Calculated properties

Within HSE03, h-TiAl2 (-3% biaxial strain in the (100) plane, other dimensions held) (remark: without LO-TO splitting) is found to have a highest phonon wavenumber at q = 0 (without LO–TO splitting) of 395 cm-1.
Within HSEsol, monoclinic PbSiGe2 (#12) (+2% uniaxial strain along [010]) is found to have a mean atomic volume of 25.6 Å³ per atom.
trigonal Mo3S5Se (#156) was studied in LDA, where its hole effective mass (harmonic mean over directions) equals 0.840 m0.
Within HSE, Ti5Pb (Cmmm) is found to have a D(E) averaged from about 0.2 eV below to about 0.2 eV above E_F of 0.665 states/eV per atom.
Experimentally, WSnO4 (Pnna) has a volume of 13.65 Å³/atom (diffraction). Within GGA-PBEsol, cubic WSnO4 is found to have a mean atomic volume of 16.3 Å³ per atom.
tetragonal Zr2PdSi2 (#127) was studied in GGA-PBEsol, where its mean atomic volume equals 16.6 Å³ per atom.
monoclinic Hg2MgSeTe2 (#8) was studied in GGA-PBEsol, where its mean atomic volume equals 32.0 Å³ per atom.
Within r²SCAN, trigonal ordered Cd0.25Zn0.75S0.75Te0.25 (#156) (+1.5% uniaxial strain along [1-100], other dimensions held) is found to have a strain energy of 1.571 meV/atom and a uniaxial stress σ (positive in tension) of 1.427 GPa.